We ran PBE on HfSi3O8 (space group C2, monoclinic) (-0.8% uniaxial strain along [001]) (remark: doubtful) and found that its reciprocal of the direction-averaged inverse hole effective mass is 2.286 m_0.

We ran WC on YAu2Cd (space group Fm-3m, cubic) (remark: doubtful: it includes the strain energy of another functional's geometry) and found that its formation energy from the elements is -0.70 eV/atom.

When TiTaRuCu (space group F-43m) (at 4 GPa) is calculated with PBE, the lowest optical-branch frequency at the BZ center (negative for an imaginary mode) is 126.5 cm^-1.

When LaScO3 (space group P-3m1, trigonal) is calculated with PBEsol, the lowest optical-branch frequency at the BZ center (negative for an imaginary mode) is 77.89 cm^-1, the orientationally averaged electronic relative permittivity εr,∞ is 5.137, the orientationally averaged refractive index in the long-wavelength limit is 2.267 and the double refraction (ne − no) is -0.051. In the lab, LaScO3 (Pnma) shows a refractive index of 2.11 (film, ellipsometry at 400 nm).

When ordered InAs0.5Sb0.5 (space group C222, orthorhombic) (-0.5% uniaxial strain along [100]) is calculated with PBEsol, the theoretical Eg is 0.00 eV. Measurements on InAs0.5Sb0.5 (alloy, zinc blende, F-43m) find a band gap of 0.11 eV (film, 5 K, magneto-infrared transmission).

We ran PBE+D3(BJ) on TaW3S8 (space group Cm, monoclinic) (-2% biaxial strain in the (100) plane) and found that its cell volume per atom is 17.0 Å^3/atom.

We ran PBEsol on zinc blende NiO and found that its mass density is 5.826 g cm⁻³, its average nearest-neighbor distance is 1.905 Å, its lattice constant a is 4.399 Å and its avg. NN distance at the Ni site (4 neighbors) is 1.905 Å. In the lab, NiO (Fm-3m) shows a density of 6.8 g/cm³ (theoretical density).

We ran HSE06@PBE on ordered Ga0.25Al0.75N (space group P3m1, trigonal) (-0.5% biaxial strain in the (0001) plane) and found that its theoretical Eg is 4.74 eV. In experiments on Ga0.25Al0.75N (alloy, wurtzite, P63mc), the band gap is 5.25 eV (film, 300 K, deep-UV photoluminescence).

When chalcopyrite CuGaTe2 (-1.5% uniaxial strain along [001]) is calculated with PBE, the lattice constant a is 6.125 Å, the c is 11.98 Å, the mass density is 5.740 g cm⁻³, the average nearest-neighbor distance is 2.611 Å, the shortest Cu–X distance (X in the first shell) is 2.589 Å and the longest Cu bond length in the first coordination shell is 2.589 Å. When unstrained CuGaTe2 (I-42d) is measured, a = 6.024, c = 11.924 Å (X-ray diffraction). When unstrained CuGaTe2 (chalcopyrite, I-42d) is measured, the density is 5.99 g/cm³.

When Fe3TlSe3 (space group P63/m) is calculated with PW91 (remark: doubtful: it includes the strain energy of another functional's geometry), the formation energy from the elements is -0.28 eV/atom.

We ran PBEsol on cubic perovskite CsPbI3 and found that its cell volume per atom is 49.1 Å^3/atom. As measured, CsPbI3 (Pnma) has a volume of 44.51 Å³/atom (295 K, diffraction).

We ran HSE06@PBE on GaSe (space group C2/m) and found that its theoretical Eg is 1.37 eV. In experiments on GaSe (ε), the band gap is 2.0 eV (298 K, direct).